Simulation summary

## As₂Ba₄O (I4mm), (100)-oriented surface, 12.6 Å thick
SCAN+rVV10 results
IP: 2.30 eV

## GePb₄Te₅ (R3̄m), (112̄0)-oriented surface, 6.7 Å thick
HSE06 results
conduction band minimum below the vacuum level: 4.33 eV

## Cl₆K₂S (Fm3̄m)
PET-MAD-S 1.6+D3(BJ) (machine-learned potential) results
volume per atom: 24.6 Å^3/atom

## BiP₂SbY₄ (P4/mmm)
r²SCAN results
mean density of states in a window of roughly ±0.4 eV centred on EF: 0.092 states/eV per atom
mixing enthalpy with respect to Pm3̄m Y₄Sb₃Bi and Pm3̄m Y₄P₃Bi: 51.53 meV/atom

## ordered Rb₀.₈K₀.₂H (R3̄m), Ba incorporated on the Rb sublattice (site 2 of 2), site fraction 1/12
HSE06 results
remark: doubtful
net spin magnetisation per cell: 0.500 μ_B
largest atomic spin magnetic moment: 0.025 μ_B

## AsNbNi (Pnma)
r²SCAN+rVV10 results
mean density of states in a window of roughly ±0.4 eV centred on EF: 0.364 states/eV per atom

## Al₃Sc₁₂Ti (P4/mmm), neutral Al-site vacancy (site 1 of 2), 32-atom simulation cell, with respect to the elemental phases
HSE06 results
remark: doubtful: it includes the strain energy of another functional's geometry
E_form: 3.83 eV

## AuV (P2₁/m), (010)-oriented surface, 4.1 Å thick
PBEsol+DMFT results
long-time d-shell moment in the paramagnet (maximum over sites): 0.214 μ_B
maximum instantaneous local moment of a d shell: 1.911 μ_B
quasiparticle mass renormalisation: 1.249

## CaN₂Si (Pna2₁), C incorporated on the N sublattice (site 1 of 2), site fraction 1/16
RS-DDH results
calculated widest band gap in the vicinity of the Fermi level: 2.642 eV
calculated ε(lowest unoccupied) − ε(highest occupied): 2.305 eV
net spin magnetisation per cell: 1 μ_B
largest atomic spin magnetic moment: 0.419 μ_B
experimental value: undoped CaN2Si (Pbca): optical gap 4.5 eV (at an unstated temperature, by diffuse reflectance)

## AgCl₇Cs₂ (I4/mmm)
r²SCAN+D4 results
volume per atom: 30.6 Å^3/atom

## ReS₈VW₂ (Imm2), neutral interstitial H atom, 24-atom simulation cell, with respect to the elemental phases
r²SCAN results
remark: doubtful: it includes the strain energy of another functional's geometry
E_form: 1.39 eV

## La2Ni4AlP3 (P-4m2), Zn substituting for Al, 1 in 4
r²SCAN+rVV10+SOC results
mean density of states in a window of roughly ±0.4 eV centred on EF: 0.544 states/eV per atom

## hexagonal Gd₂O₃, C incorporated on the O sublattice (6-fold site), site fraction 1/18
PBEsol results
net spin magnetisation per cell: 86 μ_B
largest atomic spin magnetic moment: 6.799 μ_B

## CuAg4Al4 (I4/mmm)
r²SCAN results
volume per atom: 15.7 Å^3/atom

## ordered MoS₀.₅SeTe₀.₅, ultrathin sheet
HISS results
calculated widest band gap in the vicinity of the Fermi level: 1.840 eV
calculated ε(lowest unoccupied) − ε(highest occupied): 1.840 eV

## C₂GeNb₄Sb (P6̄m2)
LDA results
mean density of states in a window of roughly ±0.2 eV centred on EF: 0.533 states/eV per atom

## AgPtRu₂ (R3m), (112̄0)-oriented surface, 5.4 Å thick
PBEsol results
work function Φ: 4.64 eV

## CuAu-type CuInS₂, Te incorporated on the S sublattice, site fraction 1/16
HISS results
calculated widest band gap in the vicinity of the Fermi level: 1.660 eV
calculated ε(lowest unoccupied) − ε(highest occupied): 1.660 eV
experimental value: undoped CuInS2 (chalcopyrite, I-42d): band gap 1.53 eV (300 K)

## Cs2Fe2TeI7 (P1), far pair
r²SCAN results
remark: not the ground state
net spin magnetisation per cell: 18 μ_B
largest atomic spin magnetic moment: 3.605 μ_B

## CoInSc₂ (P4/mmm), (110)-oriented surface, 4.5 Å thick
PBEsol+DMFT results
long-time d-shell moment in the paramagnet (maximum over sites): 0.214 μ_B
maximum instantaneous local moment of a d shell: 1.477 μ_B
quasiparticle mass renormalisation: 1.133

## Ge₂HfIrNi₂ (P4mm)
PBEsol+DMFT results
long-time d-shell moment in the paramagnet (maximum over sites): 0.085 μ_B
maximum instantaneous local moment of a d shell: 0.986 μ_B
quasiparticle mass renormalisation: 1.150

## BeTl2SiTe4 (I-42m), (100) surface, 12.5 Å film
MS0 results
IP: 5.50 eV

## GaO₄ScZn (Imma), Mg incorporated on the Ga sublattice, site fraction 1/4
OFR2 results
remark: doubtful: it includes the strain energy of another functional's geometry
ΔE_sub: 0.26 eV

## RhRuSi₂Sr (I4̄m2)
PBEsol+DMFT results
long-time d-shell moment in the paramagnet (maximum over sites): 0.052 μ_B
maximum instantaneous local moment of a d shell: 1.402 μ_B
quasiparticle mass renormalisation: 1.058